Simulation summary

Crystal & Symmetry & Case & measured & Functional & Remark & Result \\
\hline
ordered TiCl$_{1.5}$Br$_{1.5}$ & Amm2 & - & - & r²SCAN+D3(BJ) & - & lattice constant a 5.811 Å; lattice constant b 11.08 Å; lattice constant c 6.438 Å; density 3.540 g/cm³; mean distance to the nearest neighbour 2.456 Å; shortest distance from Br to its first shell of neighbours 2.513 Å \\
V$_{3}$SeS & Cmcm & - & - & rev-vdW-DF2 & doubtful & density of states within about 0.2 eV of the Fermi level 0.668 states/eV per atom \\
HfSiO$_{4}$ & F-43m & - & HfSiO4 (zircon type (hafnon), I41/amd): density = 6.95 g/cm³ (synthetic) & r2SCAN meta-GGA & - & lattice constant a 8.197 Å; density 3.263 g/cm³; mean distance to the nearest neighbour 1.671 Å; shortest distance from Hf to its first shell of neighbours 1.931 Å; longest distance from Hf to its first shell of neighbours 1.931 Å \\
ZrSnSe4 & - & sheet, +0.5% biaxial strain in its plane & - & r2SCAN meta-GGA & - & mean distance to the nearest neighbour 2.699 Å; height between the outermost atoms 3.134 Å; shortest distance from Zr to its first shell of neighbours 2.697 Å; longest distance from Zr to its first shell of neighbours 2.754 Å \\
B2 FeAl & - & - & ordered moment = 0 μB (for Fe) & v2-sregTM & - & density of states within about 0.2 eV of the Fermi level 1.107 states/eV per atom; mean Fermi velocity 3.153 10⁵ m/s; spin polarisation near the Fermi level -77.14 %; largest spin moment on one atom 0.707 μB \\
Nb$_{2}$Ru$_{3}$IrCo$_{2}$ & Pmm2 & at 15 GPa & - & r2SCAN meta-GGA & - & density of states within about 0.2 eV of the Fermi level 0.860 states/eV per atom \\
LuPtSi & I4$_{1}$md & - & - & r2SCAN meta-GGA & - & volume 19.2 Å³/atom \\
NaAgBaCoV$_{2}$O$_{8}$ & P3m1 & - & - & r2SCAN meta-GGA & - & formation energy -2.29 eV/atom \\
Zr$_{4}$RuPd & P4/mmm & - & - & r2SCAN meta-GGA & - & formation energy -0.48 eV/atom \\
HgMg7S6Se2 & P3m1 & - & - & HSE06 hybrid DFT & - & theoretical band gap 2.39 eV \\
LiYBr$_{4}$ & P2/m & +2% axial strain along [010] at fixed cross-section & - & rev-vdW-DF2 & - & energy relative to the unstrained cell 1.486 meV/atom; uniaxial stress, positive in tension 0.861 GPa \\
MnTiSb$_{2}$ & P-3m1 & - & - & HSE06 hybrid DFT & - & density of states within about 0.2 eV of the Fermi level 0.228 states/eV per atom; spin polarisation near the Fermi level -15.90 %; shear modulus (Hill average) 42.09 GPa; Young's modulus (Hill average) 105.0 GPa; elastic constant C11 112.1 GPa; elastic constant C12 47.93 GPa \\